{"formula": "MgCd2Zn2Te5", "sg": "Imm2", "xc": "PBEsol", "volume [Å³ per atom]": 31.4}
{"formula": "hexagonal perovskite RbNiCl3", "xc": "WC", "largest spin moment on one atom [μB]": 1.445, "lab value": "ordered moment = 1.2 μB (for Ni, neutron diffraction)"}
{"formula": "Li2BiSbO6", "sg": "R3", "case": "+1.6% (0001) biaxial strain, out-of-plane dimension fixed", "xc": "PBEsol", "mean distance to the nearest neighbour [Å]": 2.048, "shortest distance from O to its first shell of neighbours [Å]": 2.002, "longest distance from O to its first shell of neighbours [Å]": 2.406}
{"formula": "Ru4Ge3C", "sg": "R3", "case": "+1% uniaxial strain along [0001]", "xc": "PET-OMat-S (machine-learned potential)", "lowest optical phonon at the zone centre (negative if imaginary) [cm⁻¹]": 117.2}
{"formula": "LaYAl2O6", "sg": "R32", "case": "(0001) in-plane biaxial strain of -0.5%", "xc": "MACE-MPA-0 (machine-learned potential)", "volume [Å³ per atom]": 10.7}
{"formula": "In3AlAs4", "sg": "Pmm2", "xc": "r2SCAN", "remark": "doubtful: it includes the strain energy of another functional's geometry", "formation energy [eV per atom]": -0.44}
{"formula": "MnCoNi4Al4", "sg": "P4mm", "case": "(001) in-plane biaxial strain of +3%", "xc": "PBE", "strain normal to the (001) plane [%]": -3.687}
{"formula": "half-Heusler ScAuSn", "xc": "CHGNet 0.3.0+D3(BJ) (machine-learned potential)", "volume [Å³ per atom]": 22.0, "lab value": "volume = 22.04 Å³/atom (diffraction)"}
{"formula": "SrAl4", "sg": "I4/mmm", "case": "under uniaxial strain of -1.5% in the [001] direction", "xc": "revPBE+D3(BJ)", "density of states within about 0.2 eV of the Fermi level [states/eV per atom]": 0.233, "energy relative to the unstrained cell [meV/atom]": 1.812, "uniaxial stress, positive in tension [GPa]": -1.830}
{"formula": "HfZr2O6", "sg": "C2", "xc": "PBE", "remark": "doubtful", "hole mass (harmonic mean over directions) [m_e]": 2.160}
{"formula": "MoNbCN", "sg": "Pm", "xc": "r2SCAN+rVV10", "remark": "doubtful: it includes the strain energy of another functional's geometry", "formation energy [eV per atom]": -0.64}
{"formula": "LaScIn6", "sg": "P4/mmm", "xc": "PBEsol", "volume [Å³ per atom]": 24.1}